cubic antiperovskite Sr3SiO
functional: HSE06
calculated electronic band gap: 0.31 eV
experimental value: Sr3SiO (Pnma): optical gap 0.84 eV (from a Tauc plot for a direct gap, at room temperature, by diffuse reflectance, on a pressed powder)

CrPt4 in P-1
functional: PBEsol
E_f: -0.15 eV per atom

MoAs2 in C2/m, +2% biaxial strain in the (010) plane, other dimensions held
functional: PET-MAD-S 1.6 (machine-learned potential)
strain-induced change in total energy: 13.21 meV/atom
average of the two in-plane principal stresses (tension taken as positive): 5.826 GPa

W3MoSi2 in Fmm2
functional: r2SCAN
V/N: 14.4 Å3/atom